Simulation summary

At the rSCAN level, triclinic SrCaAg$_{2}$O$_{4}$ (P$\bar{1}$) shows a hole eff. mass (directional harmonic avg.) of 0.749 m₀.

At the r2SCAN level, Cl substituting for C (site 3 of 3) in Ta4Nb2C5 (C2/m) (6.67% Cl) shows a lattice constant a of 5.512 Å, a lattice parameter b of 9.550 Å, a unit-cell parameter c of 5.491 Å, an avg. dopant–NN distance (6 neighbors) of 2.478 Å and a change in average atomic volume of 2.843 %.

According to vdW-DF3-opt2, Sc2HfIr2 (P-3m1) has a density of states within about 0.2 eV of the Fermi energy of 0.588 states/eV per atom.

At the vdW-DF-cx level, a (100) surface slab of Ca$_{2}$Ni$_{2}$Ge (thickness: approx. 9 Å, indexing: ordered cell) (remark: doubtful) shows a density of states within about 0.2 eV of the Fermi energy of 0.617 states/eV per atom.

According to PBEsol+SOC, tetragonal UPTe (I4/mmm) (remark: doubtful) has a net spin moment of 0.3 μB/atom. When it is measured, the saturation moment per atom is 0.4567 μB (5 K, spontaneous moment from easy-axis magnetisation).

According to PBEsol, BeCdSe2 (Pmc21) has a lowest q = 0 optical phonon frequency ν$_{opt}$ (minus sign if imaginary) of 41.93 cm-1.

At the LDA level, tetragonal Ca$_{2}$MgCu$_{4}$ (I4/mcm) shows a density of states within about 0.4 eV of the Fermi energy of 0.474 states/eV per atom.

According to vdW-DF-C09, monoclinic La$_{3}$RuSn (P2$_{1}$/m) has a density of states within about 0.2 eV of the Fermi energy of 0.805 states/eV per atom.

At the HSE06 level, a (010)-oriented surface of orthorhombic Ti$_{2}$ZnGe$_{3}$ (Amm2) (slab thickness = 9.1 Å) (remark: doubtful: it includes the strain energy of another functional's geometry) shows a surface energy γ of 2.0 J m⁻².

At the AM05 level, Rh at the Ir position in tetragonal LaCuIrGe$_{2}$ (I$\bar{4}$m2) (1 out of 5) (remark: doubtful: it includes the strain energy of another functional's geometry) shows a ΔE$_{sub}$ of -0.4 eV.

According to rVV10, BiTe2Br4 (P-1) has a heat of formation of -0.7 eV/atom.

According to vdW-DF3-opt2, a freestanding sheet of monoclinic scandium oxyiodide (C2/m) (1-layer slab) has an ionization energy of 5.9 eV.

At the r2SCAN+rVV10 level, a neutral Ni monovacancy (next to 4 Fe, 4 Mn and 4 Ni) in tetragonal Mn$_{2}$Fe$_{3}$Ni$_{3}$ (P4mm) (supercell size: 32 atoms, reference: pure elements) (remark: doubtful: it includes the strain energy of another functional's geometry) shows a ΔE$_{f}$ of 2.3 eV.

According to r2SCAN, a (010)-oriented surface of monoclinic Fr$_{2}$Na$_{3}$Br$_{5}$ (C2/m) (slab thickness = 4.7 Å) has a surface energy γ of 0.2 J m⁻².

At the LDA level, a (111) film of TiAl3 (about 9 Å thick) shows a work function φ of 4.6 eV.

According to r2SCAN, Co2Ge (Pnma) has a heat of formation of 0.0 eV/atom.

According to r2SCAN, Ru at the Fe position in trigonal FeCo$_{4}$ (P$\bar{3}$m1) (16.7% Ru doping) has a lattice constant a of 2.487 Å, a unit-cell parameter c of 20.62 Å, an avg. dopant–NN distance (12 neighbors) of 2.551 Å and a change in average atomic volume of 0.683 %.

According to r2SCAN, tetragonal Ti$_{2}$Cr$_{2}$Al$_{7}$Ga$_{5}$ (I$\bar{4}$2m) has a density of states within about 0.4 eV of the Fermi energy of 0.323 states/eV per atom, a near-E$_{F}$ spin polarization of -18.54 % and a maximum atom-resolved spin moment of 2.807 Bohr magnetons.

At the r2SCAN level, orthorhombic Ba$_{2}$Mg$_{2}$AsPO (Cmcm) shows a V/N of 23 Å3/atom.

According to r2SCAN, a neutral Co vacancy in FeCoNi4 (Pmm2) (36-atom cell) has an average displacement of first-nearest-neighbor atoms away from the defect site of -0.017 Å and a greatest distance moved by any host atom of 0.063 Å.

According to HSE06+D3(BJ), P at the Se position (site 2 of 3) in monoclinic Ta$_{2}$PdSe$_{6}$ (C2/m) (1 out of 18) has a ΔE$_{sub}$ of 1.5 eV.

According to mBEEF, Bi at the Se position (3-fold site) in a sheet of SbSe$_{2}$ (1 out of 48) (remark: doubtful) has an ionization energy of 5.2 eV.

At the TM level, Y2Rh3Cu (R-3m) (remark: doubtful: it includes the strain energy of another functional's geometry) shows a heat of formation of -0.6 eV/atom.

At the HSE06 level, a (100)-oriented surface of tetragonal RuNbO$_{4}$ (P$\bar{4}$2$_{1}$m) (slab thickness = 7.2 Å) shows a calculated band gap E$_{g}$ of 0.0 eV.